{"compound": "SnHfS4", "space_group": "P-3m1, No. 164", "method": "rev-vdW-DF2", "remark": "without LO-TO splitting", "highest optical phonon frequency at Γ [cm^-1]": 344}
{"compound": "CuAu-ordered InGaP2", "system": "under biaxial strain of -1.5% in the (001) plane", "method": "PBE", "remark": "without LO-TO splitting", "highest optical phonon frequency at Γ [cm^-1]": 334, "measured": "unstrained InGaP2 (alloy, F-43m): highest zone-centre phonon 372 cm⁻¹ (infrared transmission)"}
{"compound": "In4P3As", "space_group": "R-3m, No. 166", "method": "MACE-MPA-0 (machine-learned potential)", "remark": "without LO-TO splitting", "highest optical phonon frequency at Γ [cm^-1]": 231}
{"compound": "lutecium (Lu)", "space_group": "P63/mmc, No. 194", "method": "MACE-MPA-0 (machine-learned potential)", "remark": "without LO-TO splitting", "highest optical phonon frequency at Γ [cm^-1]": 71}
{"compound": "HfZrC2", "space_group": "R-3m", "system": "-2% biaxial strain in the (0001) plane", "method": "PBE", "remark": "without LO-TO splitting", "highest optical phonon frequency at Γ [cm^-1]": 697}
{"compound": "MoSeTe", "space_group": "R3m, No. 160", "system": "(0001) plane strained biaxially by +2.4%, remaining dimensions unchanged", "method": "PET-OMat-S+D3(BJ) (machine-learned potential)", "remark": "without LO-TO splitting", "highest optical phonon frequency at Γ [cm^-1]": 309}
{"compound": "GaAs", "space_group": "P63mc", "system": "on the lattice of InAs", "method": "LDA", "remark": "without LO-TO splitting", "highest optical phonon frequency at Γ [cm^-1]": 209, "measured": "unstrained GaAs (F-43m): highest zone-centre phonon 269 cm⁻¹ (far-infrared ellipsometry)"}
{"compound": "theta-aluminium oxide", "system": "under biaxial strain of +3% in the (001) plane", "method": "rigid-ion Morse (force field)", "remark": "without LO-TO splitting", "highest optical phonon frequency at Γ [cm^-1]": 904, "measured": "unstrained Al2O3 (corundum, R-3c): highest zone-centre phonon 751 cm⁻¹ (ceramic, Raman backscattering)"}
{"compound": "D022 Pd3Ta", "space_group": "I4/mmm, No. 139", "method": "PBE", "remark": "without LO-TO splitting", "highest optical phonon frequency at Γ [cm^-1]": 210}
{"compound": "GeSb2S4", "system": "two-dimensional crystal", "method": "SevenNet-0 (machine-learned potential)", "remark": "without LO-TO splitting", "highest optical phonon frequency at Γ [cm^-1]": 281}
{"compound": "Ta3Nb5N8", "space_group": "P3m1, No. 156", "method": "MACE-MPA-0 (machine-learned potential)", "remark": "without LO-TO splitting", "highest optical phonon frequency at Γ [cm^-1]": 562}
{"compound": "BaScInSi2", "space_group": "Cmmm, No. 65", "method": "PET-OMat-S (machine-learned potential)", "remark": "without LO-TO splitting", "highest optical phonon frequency at Γ [cm^-1]": 448}